Computed values

DFT-PBEsol gives orthorhombic HfZrSnSiO$_{8}$ (space group Pmmm) a calculated direct band gap of 1.680 eV. DFT-PBEsol predicts that trigonal Al$_{3}$P$_{2}$As (space group P3m1) has a calculated direct band gap of 2.346 eV. LAK gives orthorhombic Pb$_{3}$ZrTi$_{2}$O$_{9}$ (space group Cmmm) a calculated direct band gap of 2.732 eV. HSE06@PBE gives trigonal ordered ZnS$_{0.625}$Se$_{0.375}$ (space group P3m1) a calculated direct band gap of 2.542 eV. DFT-PBEsol gives rhombohedral KO$_{3}$Br (space group R3m) (+4.5% shear strain between [0001] and [11-20]) a calculated direct band gap of 3.469 eV. hybrid DFT (HSE06) predicts that rhombohedral MgGeO$_{3}$ (space group R32) (-1.2% biaxial strain in the (0001) plane) has a calculated direct band gap of 5.008 eV. In experiments on unstrained MgGeO3 (Pbca), the optical gap is 5.68 eV (polycrystal, 295 K, diffuse reflectance). DFT (LDA) gives rock-salt AgCl (space group Fm-3m) (-1.5% uniaxial strain along [001]) a calculated direct band gap of 3.000 eV. When unstrained AgCl (Fm-3m) is measured, the smallest direct gap is 5.15 eV (single crystal, direct transition at zone centre). DFT (LDA) gives a two-dimensional (2D) nanosheet of BiSbSe$_{2}$Te a calculated direct band gap of 1.205 eV. HSE06@PBE gives cubic LaLuAl$_{2}$O$_{6}$ (space group Fm$\bar{3}$m) a calculated direct band gap of 5.014 eV. DFT-PBEsol gives monoclinic TaPO$_{5}$ (space group C2/c) a calculated direct band gap of 3.637 eV. hybrid DFT (HSE06) gives monoclinic Cs$_{2}$Ag$_{2}$SiGeO$_{6}$ (space group C2) a calculated direct band gap of 3.023 eV. hybrid DFT (HSE06) predicts that Cs2SnPbCl6 (space group P4/mmm) (+1% biaxial strain in the (001) plane) has a calculated direct band gap of 1.781 eV. GW (G0W0 from LDA) gives tetragonal PbTiO$_{3}$ (-1% biaxial strain in the (001) plane) a calculated direct band gap of 4.304 eV. hybrid DFT (HSE06) predicts that orthorhombic MgCdB$_{4}$H$_{16}$ (space group Cmm2) has a calculated direct band gap of 5.816 eV. PBE0@PBE predicts that monoclinic Cd$_{3}$Se$_{3}$O$_{10}$ (space group P2$_{1}$) (-4.5% biaxial strain in the (010) plane) has a calculated direct band gap of 5.749 eV. When unstrained Cd3Se3O10 (P21) is measured, the band gap is 4.39 eV (298 K, UV-vis diffuse reflectance). AM05 gives Hf3Si3N8 (space group R3) (on the lattice of Ge3Si3N8) a calculated direct band gap of 1.935 eV. revTPSS predicts that rhombohedral Li$_{8}$GeO$_{6}$ (space group R$\bar{3}$) has a calculated direct band gap of 4.387 eV. vdW-DF2 predicts that orthorhombic Ba$_{3}$ZrTi$_{2}$O$_{9}$ (space group Pmm2) has a calculated direct band gap of 2.572 eV. DFT (LDA) gives half-Heusler ScNiBi (space group F-43m) a calculated direct band gap of 1.174 eV. DFT-PBEsol gives orthorhombic SrPbAsI (space group Pmm2) (remark: doubtful: the gap is so narrow that the bands may be crossed or inverted) a calculated direct band gap of 1.042 eV. DFT-PBE gives a two-dimensional (2D) nanosheet of Ga$_{6}$Te$_{3}$Se$_{2}$S (+3% uniaxial strain along a shortest lattice vector) a calculated direct band gap of 0.985 eV. LAK gives monoclinic Cd$_{4}$SnSiO$_{8}$ (space group C2/m) a calculated direct band gap of 0.989 eV. hybrid DFT (HSE06) predicts that rhombohedral GeInSbS$_{4}$ (space group R3m) (remark: doubtful: the step to a band edge, which was taken from another method's bands, may not hold here) has a calculated direct band gap of 0.272 eV. PBE0@PBE gives monoclinic AlPO$_{4}$ (space group P2$_{1}$) a calculated direct band gap of 8.142 eV. GW (G0W0 from PBE) gives rock-salt PbTe (space group Fm-3m) (+1.6% biaxial strain in the (111) plane) a calculated direct band gap of 0.882 eV. In experiments on unstrained PbTe (rocksalt, Fm-3m), the smallest direct gap is 0.32 eV (300 K). PW91 gives a two-dimensional (2D) nanosheet of AgP$_{2}$BiSe$_{6}$ a calculated direct band gap of 1.525 eV. DFT-PBE predicts that orthorhombic W$_{2}$MoO$_{9}$ (space group Cmmm) has a calculated direct band gap of 0.981 eV. HSEsol predicts that monoclinic Ge$_{2}$Sb$_{2}$Se$_{5}$ (space group Cm) (+0.8% biaxial strain in the (010) plane) has a calculated direct band gap of 0.412 eV. DFT-PBEsol gives alpha-Si$_{3}$N$_{4}$ (+1.6% uniaxial strain along [0001], other dimensions held) a calculated direct band gap of 4.749 eV. As measured, unstrained Si3N4 (P31c) has an optical gap of 5.6 eV (powder, diffuse reflectance edge). HSE06@PBE predicts that orthorhombic CdAs$_{2}$ (space group Pna2$_{1}$) has a calculated direct band gap of 1.329 eV. GLLB-SC predicts that layered LiNbO$_{2}$ (-1% biaxial strain in the (0001) plane) has a calculated direct band gap of 2.440 eV. hybrid DFT (HSE06) predicts that wurtzite CdS has a calculated direct band gap of 2.275 eV. When it is measured, the band gap is 2.4 eV (bulk).